Crystal; Space group; observed; Theory; Result
Al1 C1 Sc1 Ti2; P4/mmm, tetragonal; -; r2SCAN; ρλ product along the least favorable axis 15.1 ×10⁻¹⁶ Ω m²
Ba1 Sr4 Te5; I4/mmm, tetragonal; -; r²SCAN+rVV10; "electric field gradient V_zz at Ba 3.09 ×10²¹ V/m²; electric field gradient asymmetry η at the barium nucleus 0.00; modulus of the barium nuclear quadrupole coupling e²Qq/h 17.7 MHz; highest nuclear quadrupole resonance frequency of barium 8.83 MHz"
C28H26N2O4Ti; C2, monoclinic; -; r2SCAN; r2SCAN-calculated gap in the absence of spin-orbit effects 1.84 eV
Ca2 In1 Ir5 Si2; P4/mbm, tetragonal; -; r2SCAN; "n(Ir 5d) per atom summed over filled states 8.3; E_F-referenced center of mass of the occupied Ir 5d partial DOS -2.68 eV; n(In 5s) per atom summed over filled states 1.2; E_F-referenced center of mass of the occupied In 5s partial DOS -6.47 eV; n(In 5p) per atom summed over filled states 2.4; E_F-referenced center of mass of the occupied In 5p partial DOS -3.34 eV"
Ag1 Pd14 Se1; Amm2, orthorhombic; -; r2SCAN; "n(Pd 4d) per atom summed over filled states 9.3; E_F-referenced center of mass of the occupied Pd 4d partial DOS -2.44 eV; n(Ag 4d) per atom summed over filled states 9.8; E_F-referenced center of mass of the occupied Ag 4d partial DOS -4.35 eV; n(Se 4p) per atom summed over filled states 4.1; E_F-referenced center of mass of the occupied Se 4p partial DOS -5.46 eV"
V2CrB6; P6/mmm; -; r2SCAN; "local magnetic moment on V -0.16 μ_B; local magnetic moment on Cr 1.80 μ_B"
La1 Rh2 Zn4; P4_2/mnm, tetragonal; -; r2SCAN; "400–700 nm absorption cross section per volume of a sphere in water in the small-particle limit 16 μm²/μm³; 700–1350 nm absorption cross section per volume of a sphere in water in the small-particle limit 4.5 μm²/μm³"
Cr3 Ge2 Hf1; P6_3/mmc, hexagonal; -; r2SCAN; "real part of the dielectric constant at a wavelength of 633 nm 9.2; ε_2 at 633 nm 27"
Li4 Mn1 O6 W1; C2, monoclinic; -; r²SCAN+U shifted to the HSE06 gap; "refractive index at 589 nm nearly normal to the ab plane 2.04; refractive index along the b axis at 589 nm 2.15; RI at 589 nm (vibration direction 4° from a) 2.19"
tetragonal cobalt(II) selenide; -; -; r²SCAN+rVV10; magnetization M 0.00 μB per atom
Ga1 Ir2 Mg3; Fd-3m, cubic; -; r2SCAN; "electric field gradient V_zz at Mg -2.79 ×10²¹ V/m²; electric field gradient asymmetry η at the magnesium nucleus 0.27; modulus of the magnesium nuclear quadrupole coupling e²Qq/h 13.4 MHz; highest nuclear quadrupole resonance frequency of magnesium 3.97 MHz; electric field gradient V_zz at Ga -5.03 ×10²¹ V/m²; electric field gradient asymmetry η at the gallium nucleus 0.00"
phase A (Mg7Si2O8(OH)6); -; -; HSE06; calculated E_gap 6.71 eV
V7Fe6; R-3m; -; r2SCAN; incompressibility 182 GPa
Ce2 Cr1 Se6 Tl3; C2/m, monoclinic; -; r²SCAN+rVV10; "electric field gradient V_zz at Cr 1.21 ×10²¹ V/m²; electric field gradient asymmetry η at the chromium nucleus 0.91; modulus of the chromium nuclear quadrupole coupling e²Qq/h 4.39 MHz; highest nuclear quadrupole resonance frequency of chromium 2.48 MHz"
MnCmGe2O7; Cmme, orthorhombic; -; r²SCAN+U; "magnitude of m_s(Mn) with SOC 3.34 μ_B; abs(m_s) on Cm (SOC) 6.30 μ_B"
Sr3CrN4; Pbca; -; r2SCAN; "dE_g/dP 23.6 meV/GPa; calculated volume deformation potential of the band gap a_V -1.67 eV; calculated direct-gap volume deformation potential a_V -1.80 eV; bulk modulus −V(∂P/∂V) 70.8 GPa"
HfNiPdPt; Pmmm; -; r2SCAN; "colour parameter L* 82; a* value 1; color parameter b* 0.00; chroma C* 1"
LuScO3 (lutetium scandate); P6_3cm, hexagonal; -; r2SCAN; "elastic stiffness constant C11 261 GPa; elastic stiffness constant C12 134 GPa; elastic stiffness constant C13 109 GPa; elastic stiffness constant C33 285 GPa; elastic stiffness constant C44 87.3 GPa"
F6 K1 Ni1 Rh1; Imma, orthorhombic; -; r²SCAN+U; magnetization M 0.00 μB per atom
Ag2 Ge1 Mg1 Sr1; Imm2, orthorhombic; -; r2SCAN; "modulus of the magnesium nuclear quadrupole coupling e²Qq/h 3.58 MHz; highest nuclear quadrupole resonance frequency of magnesium 1.02 MHz; electric field gradient V_zz at Ge -9.09 ×10²¹ V/m²; electric field gradient asymmetry η at the germanium nucleus 0.89; modulus of the germanium nuclear quadrupole coupling e²Qq/h 43.1 MHz; highest nuclear quadrupole resonance frequency of germanium 6.69 MHz"
Bi1 Hg1 S4 Sb1; C2/m, monoclinic; -; r²SCAN with spin–orbit coupling; "spin-orbit-induced spin splitting in the valence band 0.00 meV; k-linear spin-splitting coefficient of the valence band 0.00 eV Å; conduction-band spin splitting 0.00 meV; spin-splitting parameter α of the conduction band 0.00 eV Å"
Fr1 Pd1 Te1; C2/m, monoclinic; -; r²SCAN+rVV10; "shortest Pd–Te distance 2.60 Å; shortest Fr–Pd distance 3.48 Å"
Mn2(SO4)3 (manganic sulfate); C2/c, monoclinic; -; r²SCAN+U shifted to the HSE06 gap; "principal refractive index at 589 nm (axis inclined 27° to c) 1.78; refractive index along the b axis at 589 nm 1.99; RI at 589 nm (vibration direction 58° from a) 2.00"
HfTa3C2; P-3m1; -; r2SCAN; mean imaginary part of the interband dielectric function from 800 to 2500 nm 26
As2 S1 Se2; C2/m, monoclinic; -; r²SCAN+rVV10; valence-band separation E_v1 − E_v2 0.36 eV
C20H17F5N2O2; P1; volume = 10.54 Å³/atom (293 K, diffraction); r²SCAN+rVV10; atomic volume 9.3 Å3/atom
Ba3BiRu2O9; C2/c; -; r2SCAN; "hole mass 22° off [10−1] 7.1 m_e; hole mass 24° off [101] 15 m_e; hole effective mass along [010] 22 m_e"
Sr3Ce2ThAs6; C2/m; -; r²SCAN+rVV10; atomic volume 28.7 Å3/atom
RbSc(SeO4)2; P-3; -; r2SCAN; formation enthalpy -1.65 eV per atom
N6 Th3 W1; Cmc2_1, orthorhombic; -; r2SCAN; "shortest W–N distance 1.86 Å; shortest Th–N distance 2.30 Å"
Ca1 Co1 Ga1 Zn2; P4/mmm, tetragonal; -; r2SCAN; "n(Co 3d) per atom summed over filled states 8.1; E_F-referenced center of mass of the occupied Co 3d partial DOS -2.20 eV; n(Zn 3d) per atom summed over filled states 10; E_F-referenced center of mass of the occupied Zn 3d partial DOS -7.36 eV; n(Ga 4s) per atom summed over filled states 1.5; E_F-referenced center of mass of the occupied Ga 4s partial DOS -6.53 eV"
Cu2 Ge2 Mg2 Sr1; R-3m, rhombohedral; -; r2SCAN; atomic volume 19.6 Å3/atom